Compound  Space group  Case  Functional  Remark  Calculated smallest direct gap [eV]  measured
monoclinic CuCdInS3  Cm  -  HSE06  -  1.130  -
triclinic In2AlGaSe6  P1  external pressure of 4 GPa  r2SCAN  -  1.538  -
monoclinic thallium hexafluoroantimonate (TlSbF6)  C2/m  +1% biaxial strain parallel to (001)  sX-LDA  -  5.021  -
R-niobium pentoxide  C2/m  shear strain of +1.8% between the [010] and [001] directions  LDA  -  2.853  unstrained Nb2O5 (orthorhombic, Pbam): band gap 3.5 eV
monoclinic RbKAuAs  P21/m  -0.75% biaxial strain parallel to (010)  LDA  -  0.843  -
orthorhombic MgGe2S2Se  Immm  -  HSE06  -  1.348  -
tetragonal titanium orthosilicate (TiSiO4)  I41/a  constrained to the ZrSiO4 lattice  r2SCAN  -  2.693  -
rhombohedral Ca2AuN  R-3m  constrained to the Ba2AuN lattice  HSE06  -  1.314  -
tetragonal RbIn4I5  I4/m  +2.25% biaxial strain parallel to (001)  mTASK  -  3.720  -
tetragonal Ge5Si  I-4m2  -0.8% biaxial strain parallel to (001)  B3PW91  doubtful: the k-mesh, or the interpolation on it, may be too coarse  1.595  -
Tl2ZrF6  P-3m1  at 5 GPa  TPSSh  -  5.747  -
Cu2CdSnTe4  I-42m  -  HSE06  -  0.677  -
monoclinic AgAuS  P21/m  +2% biaxial strain in (100), no Poisson relaxation  MN15-L  -  0.461  -
triclinic Sr4ZrPb3O12  P-1  -0.8% biaxial strain parallel to (010)  PBEsol  -  1.503  -
monoclinic In2Ga2S3Se  Cm  +1% biaxial strain parallel to (100)  EV93  -  1.327  -
orthorhombic gallium vanadate (GaVO4)  Cmcm  -  HSE06  -  4.804  -
trigonal sodium hexafluorostannate (Na2SnF6)  P-31m  constrained to the Na2TiF6 lattice  HSE06  -  7.921  -
tetragonal YZnAsO  P4/nmm  constrained to the YZnPO lattice  HSE06  -  1.887  unstrained YZnAsO (P4/nmm): band gap 1.9 eV (optical)
tetragonal CuGa2AsTe2  I-4m2  -  HISS  -  1.265  -
Cu2CdGeTe2Se2  C2  -  PBE0  -  1.448  -
monoclinic Ag2YBiTe4  P2/m  -  HSE06  -  1.050  -
trigonal Ge6SSeTe4  P3m1  -  LC-ωPBE  -  3.839  -
wurtzite magnesium telluride  P63mc  shear strain of +1.5% between the [11-20] and [0001] directions  rSCAN  -  3.072  unstrained MgTe (β, wurtzite, P63mc): band gap 3.49 eV (direct)
full-Heusler TaFe2Al  Fm-3m  external pressure of 8 GPa  LDA  -  0.285  -
tetragonal magnesium oxide (MgO)  P42/mnm  under uniaxial strain of -1% in the [110] direction  DD-r²SCANH  -  7.030  unstrained MgO (rock-salt, Fm-3m): band gap 7.8 eV (approximate)
tetragonal BaScSiF  P4/nmm  +1.5% biaxial strain parallel to (100)  HISS  doubtful: the k-points may have missed a band edge, or a crossing of bands  1.644  -
rhombohedral Ba2PtSe  R-3m  -  GW (G0W0 from r²SCAN)  -  2.472  -
trigonal GeSn3S7Se  P3m1  constrained to the HfSn3S7Se lattice  HSE06  -  1.271  -
monoclinic monocalcium aluminate (CaAl2O4)  P21/m  -0.8% biaxial strain parallel to (001)  DSH  -  8.758  -
tetragonal BaY2ZnSe5  I4/mcm  -  HISS  -  1.736  -
monoclinic K2NaInI4  P2/m  -  LDA  -  2.658  -
wurtzite silicon carbide  -  under uniaxial strain of -1.6% in the [1-100] direction  PBEsol+D3(BJ)  -  3.873  unstrained SiC (3C, F-43m): smallest direct gap 6.0 eV (298 K)